Calculated properties

Task: estimate the PBEsol result for Nd2CuO4 in I4/mmm, no. 139 (+1.5% biaxial strain parallel to (001)).
Answer: mean atomic volume 13.0 Å³ per atom
Measurements on unstrained Nd2CuO4 (I4/mmm) find a volume of 13.57 Å³/atom (293 K, diffraction).